Simulation summary

Task: estimate the HSE06@PBE result for dolomite (CaMgC2O6).
Answer: theoretical band gap 7.22 eV

Task: estimate the PBEsol result for TiSi2C3 (I-4m2) ((001) in-plane biaxial strain of -0.5%).
Answer: lattice constant a 3.128 Å, lattice constant c 13.64 Å, density 3.487 g/cm³, mean distance to the nearest neighbour 1.910 Å, shortest distance from C to its first shell of neighbours 1.886 Å and longest distance from C to its first shell of neighbours 2.010 Å

Task: estimate the PBE result for fluorite-type SrCl2 (Fm-3m) (-3% uniaxial strain parallel to [111]).
Answer: volume 29.2 Å³/atom
Measurements on unstrained SrCl2 (Fm-3m) find a volume of 28.30 Å³/atom (diffraction).

Task: estimate the PBEsol result for BaCu2Se2 (I4/mmm) ((001) in-plane biaxial strain of -1.5%, no out-of-plane cell relaxation) (remark: doubtful: the gap is so narrow that the bands may be inverted).
Answer: hole mass (harmonic mean over directions) 0.176 m_e

Q: What does r2SCAN give for β-Li3Sb (under an applied pressure of 4.5 GPa)?
A: The volume is 15.6 Å³/atom.
In experiments on Li3Sb (Fm-3m) at ambient pressure, the volume is 17.75 Å³/atom (diffraction).

Q: What does PBEsol give for ScYN2 (R3m)?
A: The long-wavelength refractive index (mean over directions) is 2.612 and the birefringence (extraordinary less ordinary index) is -0.023.

Task: estimate the PBEsol result for Ga4PAs3 (P-43m).
Answer: hole mass (harmonic mean over directions) 0.106 m_e, shear modulus (Hill average) 45.48 GPa, Young's modulus (Hill average) 112.9 GPa, elastic constant C11 115.3 GPa and elastic constant C12 51.53 GPa

Task: estimate the PBE result for GaBSb2 (P-4m2).
Answer: theoretical band gap 0.00 eV

Task: estimate the WC result for fluorite-type AuAl2 ((001) in-plane biaxial strain of +2%).
Answer: theoretical band gap 0.00 eV
In the lab, unstrained AuAl2 (Fm-3m) shows a band gap of 0 eV (a metal, no gap).

Task: estimate the PET-OMAD-S (machine-learned potential) result for CaMg2Sb2 (P-3m1) (under an applied pressure of 2 GPa).
Answer: volume 26.5 Å³/atom
Experiment gives CaMg2Sb2 (P-3m1) at ambient pressure a volume of 28.51 Å³/atom (diffraction).

Task: estimate the PBEsol result for Mo3Ru2Al (P4/mmm) (at the lattice parameters of Ta3Ru2Al).
Answer: mean distance to the nearest neighbour 2.729 Å and mean distance from the Mo site to its 12 nearest neighbours 2.840 Å

Task: estimate the PBEsol result for D022 TaAl3 (under an applied pressure of 3 GPa).
Answer: resistivity times mean free path, ρλ (along c) 42.79 10⁻¹⁶ Ω m² and mean Fermi velocity 3.560 10⁵ m/s

Q: What does r2SCAN give for MgZnSe2 (R-3m) (strained +1.12% in shear between [11-20] and [0001])?
A: The energy relative to the unstrained cell is 0.260 meV/atom and the shear stress is 0.366 GPa.

Q: What does r2SCAN give for BeCl2 (P3121)?
A: The mean electron mass is 0.44 m_e.

Task: estimate the PBEsol result for L12 Pt3Sn ((001) in-plane biaxial strain of +2%).
Answer: volume 16.3 Å³/atom
Experiment gives unstrained Pt3Sn (Pm-3m) a volume of 16.00 Å³/atom (diffraction).

Task: estimate the PBEsol result for InTe (Fm-3m) (under an applied pressure of 4 GPa).
Answer: density of states within about 0.2 eV of the Fermi level 0.416 states/eV per atom, mean Fermi velocity 10.99 10⁵ m/s, Drude plasma energy (mean over directions) 7.337 eV and resistivity times mean free path, ρλ (mean over directions) 11.09 10⁻¹⁶ Ω m²

Task: estimate the PET-OMAD-S (machine-learned potential) result for LiRuGa2 (Fm-3m).
Answer: energy of formation -0.34 eV/atom

Q: What does PBEsol give for vacancy-ordered double perovskite Cs2WCl6 (Fm-3m)?
A: The bulk modulus is 12 GPa.

Q: What does PBEsol give for ZnSiN2 (P3m1) (remark: without LO-TO splitting)?
A: The top optical phonon is 1000 cm-1.

Q: What does PBEsol give for fluorite-type LuH2 ((001) in-plane biaxial strain of +2.25%)?
A: The phonon-limited resistivity at 300 K is 12.5 μΩ cm.
As measured, unstrained LuH2 (cubic fluorite, Fm-3m) has a resistivity of 9.3 μΩ cm (295 K, four-probe resistivity).

Q: What does PBEsol give for CuAl5 (P2/m) (remark: without LO-TO splitting)?
A: The top optical phonon is 344 cm-1.

Task: estimate the PET-OMAD-S (machine-learned potential) result for NbRu2Al (Fm-3m) (under an applied pressure of 3 GPa).
Answer: longitudinal speed of sound in a polycrystal 6.643 km/s, transverse speed of sound in a polycrystal 3.715 km/s and elastic Debye temperature 508.8 K

Q: What does r2SCAN give for TaVC2 (P-6m2)?
A: The density is 8.923 g/cm³, the mean distance to the nearest neighbour is 2.073 Å, the lattice constant a is 3.591 Å, the lattice constant c is 4.264 Å and the mean distance from the V site to its 5 nearest neighbours is 2.097 Å.

Task: estimate the r2SCAN result for wurtzite CdTe (under an applied pressure of 3 GPa).
Answer: theoretical band gap 1.41 eV
Experiment gives CdTe (P63mc) a band gap of 1.47 eV (film, UV-Vis absorption).

Task: estimate the PBE result for InAlN2 (R3m) ((0001) in-plane biaxial strain of -0.8%).
Answer: theoretical band gap 0.84 eV
In the lab, Al0.5In0.5N (alloy, wurtzite, P63mc) shows an optical gap of 2.56 eV (film, sputtered on sapphire, degenerate n-type 10^20-10^21 cm-3, Burstein-Moss shifted).

Q: What does PBEsol give for OsO2 (P42/mnm)?
A: The volume is 10.6 Å³/atom.
Measurements on it find a volume of 10.75 Å³/atom (diffraction).

Q: What does LDA give for Ba3CdF8 (Pm-3m)?
A: The volume is 17.0 Å³/atom.

Task: estimate the PET-OMat-S (machine-learned potential) result for Al2Pt (I4/mmm).
Answer: volume 15.3 Å³/atom
In the lab, Al2Pt (Fm-3m) shows a volume of 17.20 Å³/atom (diffraction).

Q: What does PET-OMAD-S (machine-learned potential) give for wurtzite InP (P63mc)?
A: The elastic constant C44 is 26.20 GPa, the Poisson's ratio (Hill average) is 0.297, the Vickers hardness (empirical estimate) is 4.516 GPa, the longitudinal speed of sound in a polycrystal is 4.662 km/s, the transverse speed of sound in a polycrystal is 2.506 km/s and the elastic Debye temperature is 283.3 K.
When InP (F-43m) is measured, the Poisson's ratio is 0.292 (isotropic average of measured elastic constants) and the microindentation hardness is 4.3 GPa (300 K). When InP (cubic, F-43m) is measured, the Debye temperature is 420 K (300 K). When InP (zincblende, F-43m) is measured, the longitudinal speed of sound is 5.13 km/s (300 K) and the transverse speed of sound is 3.103 km/s (300 K, one of two shear modes).

Q: What does PET-MAD-S 1.6 (machine-learned potential) give for w-InN?
A: The volume is 15.5 Å³/atom.
Measurements on InN (P63mc) find a volume of 15.39 Å³/atom (diffraction).

Task: estimate the PBEsol result for TiNbSiGe (Cmm2).
Answer: lowest optical phonon at the zone centre (negative if imaginary) 35.12 cm⁻¹, electron-phonon coupling constant λ 0.760 and electrons' mean free path at 300 K 3.661 nm

Q: What does r2SCAN+D3(BJ) give for GeSSe (P3m1)?
A: The lattice constant a is 3.501 Å, the lattice constant c is 5.994 Å, the density is 4.793 g/cm³, the mean distance to the nearest neighbour is 2.465 Å, the shortest distance from Se to its first shell of neighbours is 2.517 Å and the longest distance from Se to its first shell of neighbours is 2.517 Å.
As measured, GeSSe (α) has a density of 4 g/cm³.